Computed values

According to r2SCAN, Hg substituting for Cu in AgCu2PS4 in I-42m (1 in 8) has a lattice parameter a of 5.544 angstrom, a c-axis length of 9.965 angstrom, an average of the 4 shortest interatomic distances from the doping site of 2.660 angstrom and a ΔV/V (per-atom volumes) of 3.904 %.
According to HSE06, alpha-NiMoO₄ has a lattice parameter a of 9.600 angstrom, a unit-cell parameter b of 8.786 angstrom, a c-axis length of 7.629 angstrom and a lattice angle β of the conventional cell of 114.0 deg. As measured, NiMoO4 (C2/m) has a = 9.592, b = 8.755, c = 7.655 Å (powder, X-ray diffraction, on the paper's own axes).
According to r2SCAN, the Se_Sb defect in Sr₂SbBr in R3̄m (1 in 7) has a lattice parameter a of 4.755 angstrom, a c-axis length of 22.15 angstrom, an average of the 6 shortest interatomic distances from the doping site of 3.173 angstrom and a ΔV/V (per-atom volumes) of -2.559 %.
According to r2SCAN, the Br_S defect (site 1 of 2) in PbSnSSe in Cm (1 in 9) has a lattice parameter a of 7.510 angstrom, a unit-cell parameter b of 12.76 angstrom, a c-axis length of 7.462 angstrom, an average of the 6 shortest interatomic distances from the doping site of 3.211 angstrom and a ΔV/V (per-atom volumes) of 1.173 %.